## orthorhombic Sb₂O₅ (space group Fdd2), (001) in-plane biaxial strain of +2%, no out-of-plane cell relaxation
MGGAC results
theoretical bandgap energy: 1.71 eV
measured: Sb2O5 (phase not stated): band gap 3.0 eV (anodic passive film on the metal)

## cubic calcium zinc oxide Ca₃ZnO₄ (space group Pm-3m)
DFT (LDA) results
effective mass of electrons: 0.21 m_0

## orthorhombic Rh₃Ag intermetallic (space group Cmmm)
DFT (LDA) results
density of electronic states g(E) within roughly 0.2 eV on either side of the Fermi level: 1.667 states/eV per atom
average electron speed at the Fermi level: 3.099 10⁵ m/s

## InGa5Sb6 (space group P3m1)
MACE-MPA-0+D3(BJ) (machine-learned potential) results
E_form: -0.10 eV atom⁻¹

## La2Rh3Pt (space group R-3m)
DFT-r2SCAN results
V/N: 19.0 Å3/atom

## monoclinic Sc₂Te₂Se (space group Cc), +4.5% shear deformation between [010] and [001]
WC results
theoretical direct band gap: 0.514 eV

## tetragonal sodium lanthanum zirconium oxide NaLaZrO₄ (space group P4/nmm)
DD-PBE0 results
theoretical direct band gap: 5.869 eV

## tetragonal LaCoAl₅ intermetallic (space group P4/mmm)
M11-L results
density of electronic states g(E) within roughly 0.2 eV on either side of the Fermi level: 0.271 states/eV per atom

## hexagonal lead oxide PbO (space group P6₃/mmc)
DFT-HSE06 results
V/N: 17.4 Å3/atom
measured: PbO (P4/nmm): volume 19.63 Å³/atom (78 K, diffraction)

## Ti3W3Al2C4 (space group P3m1)
DFT-PBEsol results
E_form: -0.56 eV atom⁻¹

## Hf3ScTa4Ga4 (space group I4mm)
DFT-PBEsol results
V/N: 18.3 Å3/atom

## tetragonal SnGe₃Si₆ (space group I-4m2), -3% [110] uniaxial strain, lateral dimensions fixed
DFT-HSE06 results
theoretical bandgap energy: 0.58 eV